DFT results

VClBr3 (Pmn21), at 4 GPa by rVV10 → density of states within about 0.2 eV of the Fermi level 0.829 states/eV per atom, spin polarisation near the Fermi level 100 %, largest spin moment on one atom 0.932 μB
tetragonal TiCoAl2 (#123) by r2SCAN → phonon-limited resistivity at 300 K 14.8 μΩ cm
tetragonal AgFeI4 (#82) by r2SCAN (remark: not the ground state) → volume 40.3 Å³/atom
orthorhombic MoAl5 (#38) by r2SCAN → volume 15.4 Å³/atom; vs experimental value: MoAl5 (R-3c): volume = 15.47 Å³/atom (diffraction)
tetragonal CdAu2Al (#123) by PBEsol → lowest optical phonon at the zone centre (negative if imaginary) -35.88 cm⁻¹
orthorhombic Zr3Ru3Ir3AlIn2 (#44) by MACE-MPA-0 (machine-learned potential) → shear modulus (Hill average) 76.41 GPa, Young's modulus (Hill average) 202.8 GPa, highest zone-centre vibration of the computed cell 278.6 cm⁻¹, energy of mixing from ZrRuIrAl and ZrRuIrIn in the F-43m structure 5.238 meV/atom, Poisson's ratio (Hill average) 0.327, longitudinal speed of sound in a polycrystal 5.041 km/s
orthorhombic ordered Cd0.5Zn0.5S0.25Se0.75 (#38) by PBEsol (remark: doubtful) → mean electronic relative permittivity 7.440, long-wavelength refractive index (mean over directions) 2.728
CaFeC (P4/nmm) by r2SCAN → volume 16.0 Å³/atom